DFT results

1. rhombohedral Ag4Sb2Sr in R-3m: HISS volume 23.8 Å³ per atom; vs experiment: volume = 23.19 Å³/atom (295 K, diffraction)
2. monoclinic BCu2GaSe2Te2 in C2: PBEsol+D3(BJ) volume 20.8 Å³ per atom
3. monoclinic ClInLa2S4 in C2/m: WC volume 23.0 Å³ per atom
4. MgNiSi in P4/nmm: GGA-PBEsol volume 14.8 Å³ per atom
5. tetragonal BeS in P4_2/mnm: r²SCAN volume 15.1 Å³ per atom
6. rhombohedral CuInSe2 in R-3m: PET-MAD-S 1.6 (machine-learned potential) volume 26.3 Å³ per atom; vs experiment: CuInSe2 (I-42d): volume = 24.24 Å³/atom (diffraction)
7. rhombohedral Rh3Ta in R-3m: GGA-PBEsol volume 14.2 Å³ per atom; vs experiment: Rh3Ta (Pm-3m): volume = 14.38 Å³/atom (diffraction)
8. monoclinic MoS6W2 in Cm, -1.2% biaxial strain in the (001) plane: PET-OMat-S+D3(BJ) (machine-learned potential) volume 17.2 Å³ per atom